First-principles data

Within PET-OMat-S (machine-learned potential), a Si dopant on a Ga site in TlSe-type InGaTe₂ in I4/mcm (substituted fraction x = 1/8) is found to have a substitution energy of 0.9 eV. Within DFT-PBEsol, a Cu dopant on a Zn site in ScAuZnIn in F4̄3m (substituted fraction x = 1/8) is found to have a density of states within about 0.4 eV of the Fermi level of 0.318 states/eV per atom. Within hybrid DFT (HSE06), a (010) slab of Cs₂ZnSi in Cmcm (thickness t = 7.8 Å) is found to have a work function of 2.0 eV. A P dopant on a Se site (site 1 of 3) in Cd₇ZnS₅Se₃ in P3m1 (substituted fraction x = 1/9) was studied in DFT-PBEsol, where its substitution energy equals 1.9 eV. A (112̄0) slab of Ga₅N₂PAs₂ in R3m (thickness t = 3.6 Å) was studied in DFT-PBEsol, where its calculated smallest direct gap equals 2.045 eV. Within HSE12s, a Ni dopant on a Pt site in a sheet of PtPdTe₃S (substituted fraction x = 1/4) is found to have a density of states within about 0.4 eV of the Fermi level of 0.333 states/eV per atom. A (001) slab of InI₂ in Pnna (thickness t = 11.0 Å) was studied in DFT-PBEsol, where its ionization energy equals 5.9 eV. The (100) surface of AgCd2GaSe4 in I-42m (12.0 Å film) was studied in hybrid DFT (HSE06), where its mean distance to the nearest neighbour equals 2.476 Å, its distance between the film's outermost nuclei equals 12.44 Å and its shortest distance between two atoms equals 2.345 Å. Within hybrid DFT (HSE06), a (101) slab of RhAuIn₄ in P4/mmm (thickness t = 11.1 Å) is found to have a calculated band gap of 0.0 eV. Within DFT (r2SCAN), a (001) slab of WAl in Fd3̄m (thickness t = 10.9 Å) is found to have a mean distance to the nearest neighbour of 2.659 Å, a distance between the film's outermost nuclei of 9.416 Å and a shortest distance between two atoms of 2.620 Å. Within DFT (r2SCAN), the (11-20) surface of VMo2CrN4 in P-6m2 (4.1 Å film) (remark: doubtful) is found to have a density of states within about 0.2 eV of the Fermi level of 0.580 states/eV per atom. A neutral Fe-on-Rh antisite in Ca3RhFeO6 in R-3c (44-atom cell) was studied in hybrid DFT (HSE06), where its calculated widest gap near the Fermi level equals 2.521 eV, its calculated gap between filled and empty levels equals 2.521 eV, its net spin moment of the cell equals 25 μB and its largest spin moment on one atom equals 4.102 μB. Within DFT-PBEsol, an Al dopant on a Fe site in Fe₂GaSi in P4/mmm (substituted fraction x = 1/16) is found to have a density of states within about 0.4 eV of the Fermi level of 0.772 states/eV per atom and a largest spin moment on one atom of 0.000 μB. The (0001) surface of VAu3 in P63/mmc (9.2 Å film) was studied in DFT (r2SCAN) (remark: not the ground state), where its mean distance to the nearest neighbour equals 2.842 Å, its distance between the film's outermost nuclei equals 7.211 Å and its shortest distance between two atoms equals 2.805 Å. Within DFT (r2SCAN), a Sn dopant on a Ge site in scheelite ZrGeO₄ (substituted fraction x = 1/4) is found to have a calculated widest gap near the Fermi level of 4.516 eV and a calculated gap between filled and empty levels of 4.516 eV. A Cl dopant on a Se site (site 1 of 2) in Cd₅SSe₂Te₂ in Cm (substituted fraction x = 1/6) was studied in hybrid DFT (HSE06), where its calculated widest gap near the Fermi level equals 1.182 eV and its calculated gap between filled and empty levels equals 0.000 eV. Within r2SCAN+SOC, Ti₂Co₃IrPt₂ in C2/m (remark: doubtful) is found to have a net moment of 0.4 μB/atom. A (101̄1) slab of Mg₈Ag₆Sn in R3̄ (thickness t = 12.8 Å) was studied in DFT (r2SCAN), where its work function equals 4.0 eV. The (100) surface of SrLa7 in Immm (9.2 Å film) was studied in r2SCAN+SOC (remark: doubtful: it includes the strain energy of another functional's geometry), where its surface energy equals 0.8 J/m2. Within DFT-PBEsol, the (100) surface of BaIrNiAs2 in I-4m2 (10.0 Å film) is found to have a density of states within about 0.2 eV of the Fermi level of 0.625 states/eV per atom. Within SevenNet-l3i5 (machine-learned potential), CdGa₄O₇ in C2/c is found to have a shear modulus (Hill average) of 35.99 GPa, a Young's modulus (Hill average) of 97.23 GPa and a Poisson's ratio (Hill average) of 0.351. Ag₂HgSI₂ in Cmc2₁ was studied in hybrid DFT (HSE06), where its lattice constant a equals 13.97 Å, its lattice constant b equals 7.688 Å, its lattice constant c equals 7.275 Å, its density equals 5.971 g/cm³, its mean distance to the nearest neighbour equals 2.607 Å and its shortest distance between two atoms equals 2.367 Å. Experiment gives Ag2HgSI2 (Cmc21) a = 13.844, b = 7.47, c = 7.103 Å (diffraction, on the paper's own axes). Experiment gives Ag2HgSI2 (orthorhombic) a density of 6.35 g/cm³ (X-ray density). Within hybrid DFT (HSE06), Na substituting for Ca in CaLa2HfO6 in P21/c (1 in 4) is found to have a calculated widest gap near the Fermi level of 5.860 eV, a calculated gap between filled and empty levels of 0.346 eV, a net spin moment of the cell of 1 μB and a largest spin moment on one atom of 0.262 μB. A neutral Zr-on-Al antisite in ZrTa2Al4 in I4/mmm (28-atom cell, from the pure elements) was studied in DFT-PBEsol, where its defect formation energy equals 1.7 eV. Within DFT (r2SCAN), a neutral As vacancy (site 4 of 4) in Ga2Al3PAs4 in R3m (70-atom cell, from the pure elements) is found to have a defect formation energy of 4.3 eV. Within DFT (r2SCAN), a (101̄0) slab of CrIr₂Pd in R3̄m (thickness t = 7.7 Å) is found to have a mean distance to the nearest neighbour of 2.479 Å, a distance between the film's outermost nuclei of 7.524 Å and a shortest distance between two atoms of 2.192 Å. Ti substituting for Bi in K2InBiBr6 in R3 (1 in 4) was studied in DFT-PBEsol, where its net spin moment of the cell equals 1 μB and its largest spin moment on one atom equals 0.881 μB. A Ti dopant on an Ag site in AgBC₄N₄ in P4̄3m (substituted fraction x = 1/4) was studied in rev-vdW-DF2, where its net spin moment of the cell equals 0.999 μB and its largest spin moment on one atom equals 0.672 μB. A (001) slab of RbNaCdO₂ in C2/c (thickness t = 7.2 Å) was studied in hybrid DFT (HSE06), where its calculated band gap equals 2.5 eV. A Mn dopant on a Sc site in LaScAl₂ in Fm3̄m (substituted fraction x = 1/8) was studied in hybrid DFT (HSE06), where its substitution energy equals 0.9 eV. Sr substituting for Y in rock-salt YN in Fm-3m (1 in 27) was studied in hybrid DFT (HSE06) (remark: doubtful: the run may have ended in a false, metastable or unconverged electronic or spin state), where its calculated gap between filled and empty levels equals 0.000 eV. The (110) surface of Sc2NiAg in P4/mmm (4.5 Å film) was studied in DFT (r2SCAN), where its density of states within about 0.2 eV of the Fermi level equals 0.933 states/eV per atom.